Simulation summary

When Si4C3Ge in P-43m (biaxially strained by +3% in the (001) plane) is calculated with PBEsol+D3(BJ), the V/N is 12.9 Å³ per atom.
We ran PBEsol on Ni4CdSc in F-43m and found that its V/N is 13.0 Å³ per atom.
When AgRb3Cs2O2Te in Pmm2 is calculated with r2SCAN, the V/N is 36.3 Å³ per atom.
We ran r2SCAN on In4HfO8 in C2/m and found that its V/N is 14.7 Å³ per atom.
When NbP in R3m is calculated with PBEsol, the V/N is 15.7 Å³ per atom.
We ran WC on silver aluminium sulfide in P3m1 and found that its V/N is 18.0 Å³ per atom. Measurements on it find a volume of 18.14 Å³/atom (diffraction).
When LuZrTi2P2 in I4mm (+1.5% biaxial strain in the (001) plane) is calculated with PBEsol, the V/N is 16.9 Å³ per atom.
We ran HSE12+SOC on CuIrHf in Cmcm (biaxially strained by -0.8% in the (010) plane) and found that its V/N is 16.0 Å³ per atom.
We ran r2SCAN on IrY2Si in Amm2 (-1% strain applied along the [001] axis) and found that its V/N is 21.9 Å³ per atom.
We ran LDA+SOC on Na2MgSiTe4 in I-42m and found that its V/N is 27.2 Å³ per atom.
When AlNi5As in P4/mmm is calculated with r2SCAN, the V/N is 11.8 Å³ per atom.
We ran vdW-DF-C09 on ScLaAsTe in R3m and found that its V/N is 26.4 Å³ per atom.